{"formula": "CoAgInSe3", "sg": "Cm", "xc": "revTPSS", "remark": "not the ground state", "max. atomic spin moment ms [μ_B]": 2.357}
{"formula": "Cr4MnCaSe8", "sg": "F-43m, cubic", "case": "uniaxially strained by -1% along [111]", "xc": "r²SCAN+rVV10", "max. atomic spin moment ms [μ_B]": 4.462}
{"formula": "cubic ZrMnF6", "case": "(001) biaxial strain, ε = -1%", "xc": "r²SCAN+rVV10", "max. atomic spin moment ms [μ_B]": 4.403, "E(ε) − E(0) [meV/atom]": 2.282, "⟨σ∥⟩ (tension positive) [GPa]": -2.184}
{"formula": "Al3Gd2LaTe6", "sg": "P1, triclinic", "xc": "HSE06", "max. atomic spin moment ms [μ_B]": 6.907}
{"formula": "Cu3Ni", "sg": "Pm-3m, cubic", "case": "keeping the NiPt3 lattice", "xc": "HSE06", "max. atomic spin moment ms [μ_B]": 1.232}
{"formula": "HFeO2", "sg": "P1, triclinic", "measured": "HFeO2 (Pnma): ordered moment 3.8 μB (powder, for Fe, quoted from Bocquet and Kennedy)", "xc": "AK13", "max. atomic spin moment ms [μ_B]": 4.022}
{"formula": "V3WS8", "sg": "P-6m2, hexagonal", "case": "keeping the WMo3S8 lattice", "xc": "HISS", "max. atomic spin moment ms [μ_B]": 1.140}
{"formula": "MoLi2NaF6", "sg": "R-3, rhombohedral", "case": "uniaxially strained by -3% along [0001]", "xc": "HSE06", "max. atomic spin moment ms [μ_B]": 2.000, "E(ε) − E(0) [meV/atom]": 2.489, "uniaxial tensile stress (negative in compression) [GPa]": -2.083}
{"formula": "RuCaO4", "sg": "I41/a, tetragonal", "xc": "optB88-vdW", "max. atomic spin moment ms [μ_B]": 0.965}
{"formula": "HfVI6", "sg": "C2/m", "case": "-0.75% biaxial strain in the (0001) plane", "xc": "HSE06+D3(BJ)", "max. atomic spin moment ms [μ_B]": 2.580}
{"formula": "Mo5S2Se6Te2", "sg": "P3m1, trigonal", "case": "keeping the Hf5S2Se6Te2 lattice", "xc": "rVV10", "max. atomic spin moment ms [μ_B]": 1.797}
{"formula": "CrCoCu2O4", "sg": "C2/m, monoclinic", "xc": "HISS", "max. atomic spin moment ms [μ_B]": 2.591}
{"formula": "NaFeO3", "sg": "R-3", "xc": "r2SCAN", "max. atomic spin moment ms [μ_B]": 2.407}
{"formula": "SnMnSr", "sg": "P4/nmm, tetragonal", "case": "keeping the BaMnSn lattice", "xc": "LDA", "max. atomic spin moment ms [μ_B]": 4.131}
{"formula": "Cr2MnS4", "sg": "P-1, triclinic", "measured": "Cr2MnS4 (Fd-3m): ordered moment 4.7 μB (powder, for Mn, 4.2 K, neutron diffraction)", "xc": "AM05", "max. atomic spin moment ms [μ_B]": 3.696}
{"formula": "CoAuNa2O4", "sg": "Cm, monoclinic", "case": "(100) biaxial strain, ε = +0.75%", "xc": "HSE12s", "max. atomic spin moment ms [μ_B]": 1.846, "E(ε) − E(0) [meV/atom]": 0.505, "⟨σ∥⟩ (tension positive) [GPa]": 0.755}